First-principles data

formula & symmetry & case & functional & remark & result & observed \\
\hline
CaPb2Br6 & - & Te incorporated on the Br sublattice (next to 3 Pb) in a sheet, 1 in every 18 substituted & HISS & doubtful & IP 7.30 eV & - \\
Mg3Ge2 & P43212, no. 96 & (100)-oriented surface, 10.6 Å thick film & TM & doubtful: it includes the strain energy of another functional's geometry & surface formation energy 0.83 J/m² & - \\
Ca3RhIn3Ge2 & P-62m, no. 189 & (10-10)-oriented surface, 12.7 Å thick film & WC & - & computed band gap E_g 0.00 eV & - \\
RuInI6 & C2, no. 5 & isolated sheet, 2 layers thick & rev-vdW-DF2 & - & largest single-site spin moment (m_max) 0.647 μ_B & - \\
Heusler Rh2CuSn & - & Ru incorporated on the Rh sublattice, 1 in every 16 substituted & SG4 & doubtful: it includes the strain energy of another functional's geometry & energy of substitution 1.02 eV & - \\
YB2C2 & I4/mcm, no. 140 & (101)-oriented surface, 12.7 Å thick film & DFT-PBEsol & - & surface formation energy 1.85 J/m² & - \\
YPd2Ge2 & I4/mmm, no. 139 & (100)-oriented surface, 8.4 Å thick film & DFT-r2SCAN & - & surface formation energy 1.40 J/m² & - \\
YPt3P & Pm, no. 6 & As incorporated on the P sublattice, 1 in every 6 substituted & DFT-r2SCAN & - & DOS within ~0.4 eV of E_F 0.461 states/eV per atom & - \\
BaMgAg & Pnma & (001) surface, 9.0 Å film & DFT-PBEsol & - & WF 2.27 eV & - \\
Mg6CdZnO8 & C2/m & - & DFT-HSE06 & - & E_f -2.37 eV per atom & - \\
stannite Cu2ZnSiTe4 & I-42m, no. 121 & Re incorporated on the Cu sublattice, 1 in every 10 substituted & TM & doubtful: it includes the strain energy of another functional's geometry & energy of substitution 3.94 eV & - \\
Lu2S2Te & Immm, no. 71 & P incorporated on the S sublattice, 1 in every 10 substituted & DFT-r2SCAN & - & energy of substitution 3.15 eV & - \\
Zr3RhNi2Ga3 & P-62m & (10-10) surface, 6.0 Å film & DFT-PBEsol & - & WF 3.93 eV & - \\
HfPd9Sn2 & P4/mmm & - & DFT (LDA) & - & DOS within ~0.4 eV of E_F 0.268 states/eV per atom & - \\
zincblende boron monophosphide & - & - & WC & - & V/N 11.6 A^3/atom & volume 11.77 Å³/atom (diffraction) \\
FrSeO2F & P21/m, no. 11 & - & DFT-PBEsol & - & aggregate shear-wave velocity V_S 1.085 km s⁻¹; Debye temperature (elastic) 124.7 K & - \\